Calculated properties

optPBE-vdW predicts that the (110) W3Nb2Ta surface (P4/mmm, No. 123) (6.8 Å thick film) has a density of states within about 0.2 eV of the Fermi level of 0.979 states/eV per atom. PBEsol+D3(BJ) predicts that a slab model of the (0001) surface of AsTe2 (approximately 11 Å thick, with S on the outermost Te sites) (remark: doubtful) has a work function of 5.45 eV. HSE12s gives AuNi3Hf4 (Pm, No. 6) a computed band gap of 0.00 eV. DFT (r2SCAN) gives CrCaO4 (Imma, No. 74) a formation energy of -2.42 eV per atom. As measured, CrCaO4 (I41/amd) has a formation enthalpy of -337.1 kcal/mol, or -2.436 eV/atom. EAM (force field) predicts that Pd8Co (I4/mmm, No. 139) has a shear modulus (Hill average) of 55.83 GPa, a Young's modulus (Hill average) of 153.3 GPa, an elastic constant C11 of 291.3 GPa, an elastic constant C12 of 132.3 GPa, an elastic constant C13 of 179.5 GPa and an elastic constant C33 of 243.9 GPa. DFT (PBEsol) gives the (001) surface of Pt2Pd8Sn (C2/m) (5.9 Å film) a density of states within about 0.2 eV of the Fermi level of 1.457 states/eV per atom. HSE06+BSE gives a nanosheet of PtS2 (Pbca, No. 61) (1-layer) a binding energy of the lowest direct exciton of 0.894 eV and an energy of the lowest bright exciton of 2.152 eV. AM05 gives As replacing N in pyrite-type PdN2 (site fraction 1/32) (remark: doubtful: it includes the strain energy of another functional's geometry) a substitution energy of 1.62 eV. hybrid DFT (HSE06) gives GaAcF6 (R-3m, No. 166) a lattice constant a of 7.161 Å and a lattice constant c of 6.960 Å. DFT (LDA) predicts that the (100) NbYSi surface (P4/nmm, No. 129) (7.9 Å thick film) (remark: doubtful: it includes the strain energy of another functional's geometry) has a surface energy of 2.08 J/m². hybrid DFT (HSE06) gives I replacing S in Zn3SSe2 (Cc, No. 9) (site fraction 1/6) a computed widest gap near the Fermi level of 2.432 eV and a computed gap between filled and empty levels of 0.000 eV. hybrid DFT (HSE06) predicts that Cu replacing Mg (site 1 of 5) in BiIn3Mg12 (P4/mmm, No. 123) (site fraction 1/24) (remark: doubtful) has a density of states within about 0.4 eV of the Fermi level of 0.330 states/eV per atom. DFT (r2SCAN) predicts that the (100) Os2GdSi2 surface (I4/mmm, No. 139) (8.3 Å thick film) (remark: doubtful: it includes the strain energy of another functional's geometry) has a surface energy of 2.51 J/m². SCAN+rVV10 gives Bi4Si3O12 (I-43d, No. 220) a formation energy of -2.18 eV per atom. r2SCAN+rVV10+SOC predicts that the (100) BiPd2Ca2 surface (P4/mbm, No. 127) (7.8 Å thick film) (remark: doubtful) has a density of states within about 0.2 eV of the Fermi level of 0.367 states/eV per atom. DFT (r2SCAN) gives a neutral Ge monovacancy (5-fold site) in Ir4MgSr2Ge3 (P-4m2, No. 115) (supercell size: 30 atoms) a mean outward shift of the defect site's first shell of neighbours of -0.018 Å and a largest shift of a host atom of 0.273 Å. DFT (LDA) predicts that S replacing Cl (4-fold site) in CdKCl3 (Imma, No. 74) (site fraction 1/18) has a net spin moment of the cell of 1.001 μB and a largest spin moment on one atom of 0.458 μB. DFT (r2SCAN) predicts that Fe replacing Mo (site 2 of 2) in Mo2Zn3O9 (P2_1/m, No. 11) (site fraction 1/4) has a lattice constant a of 7.697 Å, a lattice constant b of 7.021 Å, a lattice constant c of 8.216 Å, a mean distance from the doped site to its 4 nearest neighbours of 1.648 Å and a change in volume per atom of -3.410 %. BEEF-vdW predicts that Al4CuPtCaSr (Pm, No. 6) has a density of states within about 0.4 eV of the Fermi level of 0.424 states/eV per atom. PET-MAD-S 1.6 (machine-learned potential) gives a neutral Al monovacancy (site 1 of 4) in Al7Ti3 (P-1, No. 2) (supercell of 30 atoms, under aluminum-rich conditions) a formation energy of 1.82 eV. HISS gives the (010) ordered InGaS0.5Te2.5 surface (Cm, No. 8) (6.2 Å thick film) (remark: doubtful: the cells may differ in a second way, such as a distortion that only some of them made, so their differences needn't come from the stated change) a computed band gap of 2.16 eV. DFT (PBEsol) gives Hg3Se2Te (P31m, No. 157) a volume of 30.8 Å³ per atom. DFT (r2SCAN) predicts that neutral antisite As on the P sublattice in Pd2La2PAsO2 (P4mm, No. 99) (32-atom cell, chemical potentials of the pure elements) has a formation energy of 0.10 eV. DFT (PBEsol) predicts that rutile VO2 has a density of states within about 0.4 eV of the Fermi level of 0.541 states/eV per atom, a spin polarisation near the Fermi level of 69.65 % and a largest spin moment on one atom of 0.862 μB. PBEsol+SOC predicts that the (101) FePdOTe surface (P4/nmm, No. 129) (3.5 Å thick film) (remark: doubtful: the cells may differ in a second way, such as a distortion that only some of them made, so their differences needn't come from the stated change) has a density of states within about 0.2 eV of the Fermi level of 0.869 states/eV per atom and a largest spin moment on one atom of 2.994 μB. DFT (r2SCAN) predicts that K2AgCoH6 (P-3m1) has a computed smallest direct gap of 2.356 eV. GFN1-xTB (tight binding) predicts that Ge5Si2C (Cmm2, No. 35) has a density of states within about 0.4 eV of the Fermi level of 0.251 states/eV per atom. DFT (LDA) predicts that a slab model of the (010) surface of MnCa2O4 (≈14-Å-thick layer, indices in the ordered crystal's lattice basis) has an electron affinity of 3.45 eV. DFT (PBEsol) predicts that a neutral Rh monovacancy (next to 1 Au and 6 La) in AuCoRh2La6 (R3, No. 146) (30-atom cell, chemical potentials of the pure elements) has a formation energy of 1.54 eV. MACE-MPA-0 (machine-learned potential) gives the (100) surface of NaAg2AsO4 (I-42m) (9.9 Å film) a surface energy of 0.63 J/m². DFT (r2SCAN) predicts that In2SbAsS6Se2 (P1) has a hole mass (harmonic mean over directions) of 0.998 m_e and an energy of mixing from InAsS3Se and InSbS3Se in the P1 structure of 1.931 meV/atom. DD-RSH-CAM predicts that chalcopyrite GaAgSe2 has a computed widest gap near the Fermi level of 1.822 eV and a computed gap between filled and empty levels of 1.822 eV. Measurements on it find a band gap of 1.7 eV (optical absorption edge).